DFT results

- LiBaCoH6 (R3m): r2SCAN meta-GGA (remark: without LO-TO splitting) highest phonon wavenumber at q = 0 (without LO–TO splitting) 1840 cm-1
- germanium selenide (No. 63): r2SCAN+rVV10 (remark: without LO-TO splitting) highest phonon wavenumber at q = 0 (without LO–TO splitting) 216 cm-1; vs experiment: GeSe (gamma, hexagonal layered, P63mc): highest zone-centre phonon = 269 cm⁻¹ (Raman spectroscopy)
- silver tetracyanoborate (No. 215): r2SCAN meta-GGA (remark: without LO-TO splitting) highest phonon wavenumber at q = 0 (without LO–TO splitting) 2321 cm-1
- lead aluminate (No. 40): r2SCAN meta-GGA (remark: without LO-TO splitting) highest phonon wavenumber at q = 0 (without LO–TO splitting) 865 cm-1
- Mg2TaN3 (No. 44): r2SCAN meta-GGA (remark: without LO-TO splitting) highest phonon wavenumber at q = 0 (without LO–TO splitting) 709 cm-1
- RuAsP (No. 10): r2SCAN+rVV10 (remark: without LO-TO splitting) highest phonon wavenumber at q = 0 (without LO–TO splitting) 449 cm-1
- CsBOS (No. 160): r2SCAN+rVV10 (remark: without LO-TO splitting) highest phonon wavenumber at q = 0 (without LO–TO splitting) 1212 cm-1
- BaPbCl4 (P21/m): r2SCAN+rVV10 (remark: without LO-TO splitting) highest phonon wavenumber at q = 0 (without LO–TO splitting) 215 cm-1